Simulation summary

Task: estimate the DFT-HSE06 result for the calcium molybdenum oxide CaMo₂O₄ (space group I4₁/amd) (+1.2% uniaxial deformation along [100]) (remark: without LO-TO splitting).
Answer: top zone-centre optical mode 598 cm-1

Task: estimate the DFT-PBEsol result for vacancy-ordered double perovskite Cl₆Rb₂Sn (+2% uniaxial deformation along [001], cell otherwise fixed) (remark: without LO-TO splitting).
Answer: top zone-centre optical mode 300 cm-1
As measured, Cl6Rb2Sn (Fm-3m) has a highest zone-centre phonon of 318 cm⁻¹ (at room temperature, by Raman spectroscopy, on small crystals).

Q: What does PET-OMat-S (machine-learned potential) give for the potassium sodium mercury telluride KNaHgTe₂ (space group I4̄m2) (remark: without LO-TO splitting)?
A: The top zone-centre optical mode is 189 cm-1.

Q: What does SevenNet-l3i5 (machine-learned potential) give for the potassium platinum fluoride KPtF₆ (space group R3̄) (remark: without LO-TO splitting)?
A: The top zone-centre optical mode is 553 cm-1.

Q: What does DFT-PBEsol give for LiZrRhSn intermetallic (space group F4̄3m) (remark: without LO-TO splitting)?
A: The top zone-centre optical mode is 393 cm-1.

Task: estimate the DFT (LDA) result for Ge₇Si (space group P4̄m2) (-3% uniaxial deformation along [110], cell otherwise fixed) (remark: without LO-TO splitting).
Answer: top zone-centre optical mode 403 cm-1

Q: What does optPBE-vdW give for zinc blende AsGa (space group F4̄3m) ([001], [110] shear strain component = +6.75%) (remark: without LO-TO splitting)?
A: The top zone-centre optical mode is 259 cm-1.
Experimentally, unstrained AsGa (F-43m) has a highest zone-centre phonon of 269 cm⁻¹ (far-infrared ellipsometry).

Task: estimate the DFT-PBEsol result for SrCaSb4 (space group P-1) (-1% biaxial strain in the (001) plane) (remark: without LO-TO splitting).
Answer: top zone-centre optical mode 181 cm-1

Task: estimate the PET-OMat-S (machine-learned potential) result for As₂Ga₃InSb₂ (space group R3m) (+3% isotropic strain within the (112̄0) plane) (remark: without LO-TO splitting).
Answer: top zone-centre optical mode 225 cm-1

Q: What does DFT-PBEsol give for GdScO2 (space group R-3m) (at 12 GPa) (remark: without LO-TO splitting)?
A: The top zone-centre optical mode is 677 cm-1.

Task: estimate the rVV10 result for As₄OS₃ (space group P1) (+3% isotropic strain within the (001) plane) (remark: without LO-TO splitting).
Answer: top zone-centre optical mode 443 cm-1

Q: What does DFT-HSE06 give for BaMgB2O5 (space group C2) (+1% biaxial strain in the (100) plane) (remark: without LO-TO splitting)?
A: The top zone-centre optical mode is 1390 cm-1.

Task: estimate the PET-OMat-S (machine-learned potential) result for Lu₂NiZn intermetallic (space group Fm3̄m) (remark: without LO-TO splitting).
Answer: top zone-centre optical mode 148 cm-1

Q: What does DFT-HSE06 give for TiNbMo₄ intermetallic (space group P3̄m1) (remark: without LO-TO splitting)?
A: The top zone-centre optical mode is 314 cm-1.

Task: estimate the DFT-r2SCAN result for the niobium aluminum carbide Nb₂AlC (space group R3̄m) (+3% isotropic strain within the (0001) plane) (remark: without LO-TO splitting).
Answer: top zone-centre optical mode 606 cm-1

Task: estimate the DFT-PBEsol result for Ni₂Ru₃ intermetallic (space group R3̄m) (lattice fixed to that of Ni₂Cu₃) (remark: without LO-TO splitting).
Answer: top zone-centre optical mode 336 cm-1

Q: What does DFT (LDA) give for Rb3ReO4 (space group I-42m) (on the lattice of Cs3ReO4) (remark: without LO-TO splitting)?
A: The top zone-centre optical mode is 841 cm-1.

Task: estimate the DFT-r2SCAN result for LaAuPb intermetallic (space group P6₃mc) (remark: without LO-TO splitting).
Answer: top zone-centre optical mode 137 cm-1

Q: What does DFT-r2SCAN give for Pt (space group P6₃/mmc) (remark: without LO-TO splitting)?
A: The top zone-centre optical mode is 183 cm-1.

Q: What does DFT-PBEsol give for the sodium lithium arsenide NaLi₂As (space group R3m) (remark: doubtful; without LO-TO splitting)?
A: The top zone-centre optical mode is 443 cm-1.

Task: estimate the SevenNet-l3i5 (machine-learned potential) result for Ta₆VCr₂Co₃ intermetallic (space group Immm) (remark: without LO-TO splitting).
Answer: top zone-centre optical mode 226 cm-1

Task: estimate the rev-vdW-DF2 result for MgRhCuSn intermetallic (space group F4̄3m) (remark: without LO-TO splitting).
Answer: top zone-centre optical mode 259 cm-1

Q: What does DFT-PBEsol give for Cl₄Fr₂I₂Mn (space group I4/mmm) (remark: without LO-TO splitting)?
A: The top zone-centre optical mode is 340 cm-1.

Task: estimate the r2SCAN+D4 result for Li2O (space group Fm-3m) (+4.5% uniaxial strain along [001], other dimensions held) (remark: without LO-TO splitting).
Answer: top zone-centre optical mode 547 cm-1
Measurements on unstrained Li2O (antifluorite, Fm-3m) find a highest zone-centre phonon of 520 cm⁻¹ (powder, Raman spectroscopy).